rhombohedral InCs<sub>3</sub>F<sub>4</sub> (space group R3m) by PET-MAD-S 1.6+D3(BJ) (machine-learned potential) -> enthalpy of formation -2.7 eV atom⁻¹
tetragonal Lu<sub>2</sub>Ba<sub>3</sub>O<sub>6</sub> (space group I4/mmm) by MACE-MPA-0+D3(BJ) (machine-learned potential) -> atomic volume 18 Å3/atom
tetragonal GaZn<sub>3</sub>Pt<sub>4</sub> (space group I4/mmm), (100) surface, 6.0 Å thick film by HSE06 (remark: doubtful: it includes the strain energy of another functional's geometry) -> surface energy 1.6 J/m2
tetragonal AlAg (space group P4/nmm), (100) surface, 5.7 Å thick film by HSE06 -> computed energy band gap 0.0 eV
orthorhombic Mg<sub>2</sub>PbBa<sub>3</sub>F<sub>12</sub> (space group Amm2) by GAM (remark: doubtful: it includes the strain energy of another functional's geometry) -> enthalpy of formation -3.5 eV atom⁻¹
trigonal CoLiRb<sub>2</sub>Cl<sub>6</sub> (space group P-3m1) by GGA-PBEsol (remark: without LO-TO splitting) -> ω<sub>max</sub>(Γ) 371 cm-1
Ruddlesden-Popper ZrBa<sub>2</sub>O<sub>4</sub> (space group I4/mmm), cesium substituting for barium, 1-in-10 replacement by GGA-PBEsol (remark: doubtful: the moment doesn't fit the electron count, so bands are partly filled on this k-mesh) -> total magnetic moment per cell 0.842 μB, maximum local spin moment 0.148 μB
orthorhombic Ga<sub>3</sub>K (space group F222), tin substituting for gallium (5-fold site), 1-in-18 replacement by GGA-PBEsol -> computed energy gap between occupied and unoccupied states 0.000 eV
monoclinic Ti<sub>2</sub>Cu<sub>2</sub>TlCsSe<sub>6</sub> (space group Pm) by HSE06 -> median of the energy distribution of optical transitions 3.897 eV
trigonal RhBaO<sub>6</sub>I (space group P312), (11-20) surface, 5.2 Å thick film by HSE06 -> computed energy band gap 2.5 eV
orthorhombic ZrMgN<sub>2</sub> (space group Pnma) by PET-OMat-S (machine-learned potential) -> enthalpy of formation -1.4 eV atom⁻¹
La2IrPt3Si4 (space group P-4m2), Ga substituting for Pt (4-fold site), 1 in 12 by GGA-PBEsol -> density of states within about 0.4 eV of the Fermi energy 0.475 states/eV per atom
rhombohedral Cu<sub>4</sub>Ag<sub>2</sub>Ni (space group R3m) by r²SCAN -> density of states within about 0.2 eV of the Fermi energy 0.437 states/eV per atom
tetragonal Sn<sub>2</sub>Cu<sub>5</sub>Sc (space group P4/mmm), neutral tin vacancy defect (12-fold site), relative to the pure elements, supercell of 32 atoms by r2SCAN-L (remark: doubtful: it includes the strain energy of another functional's geometry) -> energy of formation 2.0 eV
tetragonal Ga<sub>6</sub>NbTi (space group P4/mmm), neutral titanium on the gallium site (next to 8 Ga and 4 Ti), relative to the pure elements, supercell of 32 atoms by PET-OMat-S (machine-learned potential) -> energy of formation 0.0 eV
tetragonal CuBa<sub>2</sub>N<sub>2</sub> (space group I4/mmm), (100) surface, 6.0 Å thick film by HSE12s (remark: doubtful: it includes the strain energy of another functional's geometry) -> surface energy 0.9 J/m2
Hf3B2Bi (space group P63/mmc) by LDA (remark: doubtful) -> density of states within about 0.4 eV of the Fermi energy 0.419 states/eV per atom
τ4-Al<sub>3</sub>FeSi<sub>2</sub> (space group Pbcn), nickel substituting for iron, 1-in-4 replacement by r²SCAN (remark: doubtful) -> substitutional energy 0.0 eV
hexagonal vanadium(IV) selenide (VSe<sub>2</sub>) (space group P6<sub>3</sub>/mmc) by r2SCAN+D3(BJ) -> cell length a 3.364 Å, lattice parameter c 24.86 Å, mass density 5.696 g/cm^3, nearest-neighbor distance averaged over all atoms 2.489 Å, average layer spacing d<sub>avg</sub> 6.216 Å
orthorhombic GeSiCSn (space group I2<sub>1</sub>2<sub>1</sub>2<sub>1</sub>), nitrogen substituting for carbon, 1-in-8 replacement by LDA (remark: doubtful: it includes the strain energy of another functional's geometry) -> substitutional energy -1.3 eV
monoclinic Ti<sub>6</sub>ZrGe<sub>4</sub> (space group C2/m) by HSE06 -> density of states within about 0.4 eV of the Fermi energy 0.649 states/eV per atom
clinopyroxene MgGeO3 (space group C2/c), Au substituting for Mg (site 2 of 2), 25% Au by BLYP -> total magnetic moment per cell 1 μB, maximum local spin moment 0.507 μB
rhombohedral Sc<sub>8</sub>C<sub>3</sub>N (space group R-3m) by GAM -> density of states within about 0.4 eV of the Fermi energy 0.627 states/eV per atom
Cs2SrCdCl6 (space group Fm-3m), neutral Cd-on-Sr antisite, 40-atom cell, from the pure elements by MACE-MPA-0 (machine-learned potential) -> energy of formation 4.2 eV
trigonal Zn<sub>2</sub>MgSrSi<sub>2</sub> (space group P-3m1), (11-20) surface, 6.3 Å thick film by MACE-MPA-0 (machine-learned potential) -> surface energy 0.8 J/m2
trigonal V<sub>2</sub>MnBaLi<sub>2</sub>O<sub>8</sub> (space group P-3), neutral oxygen vacancy defect (4-fold site), relative to the pure elements, supercell of 42 atoms by GGA-PBEsol -> energy of formation 5.4 eV
Au4Sn3 (space group I-43d) by rev-vdW-DF2 -> density of states within about 0.4 eV of the Fermi energy 0.362 states/eV per atom
L12 Pt<sub>3</sub>Zn (space group Pm-3m) by OFR2 -> atomic volume 15 Å3/atom; vs measured: volume 14.75 Å³/atom (diffraction)
cubic InPtMg (space group F-43m), (110) surface, 11.1 Å thick film by GGA-PBEsol -> density of states within about 0.2 eV of the Fermi energy 0.485 states/eV per atom
SrCu2GeS4 (space group P3221), neutral H interstitial, 24-atom cell by GGA-PBEsol (remark: doubtful) -> total magnetic moment per cell 0.150 μB, maximum local spin moment 0.026 μB
tetragonal In<sub>2</sub>CuPSe<sub>2</sub> (space group I-4m2), (100) surface, 6.2 Å thick film by r2SCAN+SOC -> surface energy 0.6 J/m2
D019 MoCo3 (space group P63/mmc), Ir substituting for Mo, 1 in 6 by r²SCAN -> substitutional energy 0.1 eV